Calculated properties

| Crystal | Symmetry | System | Functional | Remark | Calculated VBM–CBM gap [eV] | experiment |
|---|---|---|---|---|---|---|
| cubic ordered IrAl0.5Ga0.5 | Fm-3m, cubic | fixed Ir2ZnGa cell | HSEsol | - | 0.00 | - |
| Mg2Ge2PBiAs2 | C2 | - | sX-LDA | - | 0.68 | - |
| orthorhombic LaCu2Hg2 | Fmmm, orthorhombic | - | PBEsol | - | 0.00 | - |
| rhombohedral Hg7S3SeTe3 | R3m, rhombohedral | - | HSE06 | - | 0.00 | - |
| stannite-type CuZn2InS4 | - | - | HSE06 | - | 2.06 | - |
| rhombohedral ordered Sn0.6Si0.2Ge0.2 | R3m, rhombohedral | - | PBEsol | - | 0.00 | - |
| GaAl3N4 | P3m1 | - | HSE06 | - | 4.77 | Al0.75Ga0.25N (alloy, wurtzite, P63mc): band gap = 5.25 eV (film, 300 K, deep-UV photoluminescence) |
| trigonal RbMoSeO6 | P312, trigonal | - | SCAN | doubtful: a missing or small moment may come from starting with too little spin, or none | 0.00 | - |
| rhombohedral HgGa4P4Se | R3m, rhombohedral | - | GW (G₀W₀@r2SCAN) | - | 1.63 | - |
| monoclinic LuSbI6 | C2, monoclinic | - | HSE06+D3(BJ) | - | 2.93 | - |
| monoclinic TiNiSi | C2/m, monoclinic | - | HSE06 | - | 0.00 | - |
| monoclinic Y2SbSe | C2/m, monoclinic | - | LAK | - | 0.00 | - |
| tetragonal KLi2SbS4 | I-42m, tetragonal | - | HISS | - | 3.78 | - |
| tetragonal B2NP | P-4m2, tetragonal | +2% biaxial strain parallel to (001) | HSE06 | - | 1.47 | - |
| monoclinic Cd2Sn3O8 | C2/m, monoclinic | pressurized to 1.5 GPa | r2SCAN0 | - | 4.25 | - |
| monoclinic HfV3S3Se5 | Pm, monoclinic | - | PBEsol+SOC | - | 0.00 | - |